Calculated properties

Calculations on cubic antiperovskite Ca3GeO in Pm-3m (at 1 GPa) with B3LYP yield a computed band gap of 1.0 eV. In the lab, Ca3GeO (Imma) at ambient pressure shows a band gap of 0.8 eV (powder, diffuse reflectance). With r²SCAN, we obtain for CdSiF6 in #148 a volume of 12 Å³/atom. Calculations on C23H11F5O2S2 in P-1 (at 2 GPa) with LDA yield a volume of 9 Å³/atom. Experimentally, C23H11F5O2S2 (P-1) at ambient pressure has a volume of 11.21 Å³/atom (293 K, diffraction). With PET-OMat-S (machine-learned potential), we obtain for Sn2AgNi2 in #156 a formation energy of -0.1 eV/atom. With AM05, we obtain for ordered Sn1.5Si1.5Pb in #156 (4 GPa) a volume of 28 Å³/atom. With GGA-PBEsol, we obtain for Cu2AgNi2 in #107 a formation energy of 0.1 eV/atom. Calculations on Cd4Hg2S3Se3 in #156 (-0.8% biaxial strain parallel to (0001)) with HSE yield a computed smallest direct gap of 0.976 eV, an energy relative to the unstrained cell of 1.196 meV/atom and a mean in-plane stress, positive in tension of -0.763 GPa. With evGW0@r²SCAN, we obtain for MnBr2 in #12 a computed band gap of 6.7 eV. As measured, MnBr2 (P-3m1) has a band gap of 4.4 eV (film, 1 layer, 1.7 K, scanning tunnelling spectroscopy). Calculations on Bi3RuFe2O9 in C2/m with GGA-PBEsol (remark: doubtful) yield a volume of 12 Å³/atom. Calculations on NbO in #221 (-0.75% uniaxial deformation along [111]) with SCAN yield a density of states within about 0.2 eV of the Fermi level of 0.329 states/eV per atom. Calculations on C6H15N3O7 in #4 with PET-OMat-S+D3(BJ) (machine-learned potential) (remark: without LO-TO splitting) yield a highest zone-center phonon frequency of 3321 cm-1. Calculations on tetragonal Mo2B in #140 ((100)-plane biaxial strain: +3%, cell clamped out of plane) with r²SCAN yield a mean distance to the nearest neighbour of 2.410 Å, a shortest distance from Mo to its first shell of neighbours of 2.410 Å and a longest distance from Mo to its first shell of neighbours of 3.137 Å. Calculations on Mg4S2SeTe in #156 with PET-MAD-S 1.6 (machine-learned potential) (remark: without LO-TO splitting) yield a highest zone-center phonon frequency of 393 cm-1. Calculations on Ag2Cu3CoSn2 in Pm (at 2 GPa) with WC yield a computed band gap of 0.0 eV. With HSE, we obtain for CaOF in #12 a computed smallest direct gap of 6.320 eV, a shear modulus (Hill average) of 44.11 GPa, a Young's modulus (Hill average) of 113.5 GPa, a Poisson's ratio (Hill average) of 0.287, a longitudinal speed of sound in a polycrystal of 6.845 km/s and a transverse speed of sound in a polycrystal of 3.742 km/s. Calculations on Ca6In2O in Fm-3m with GGA-PBEsol yield a formation energy of -0.9 eV/atom.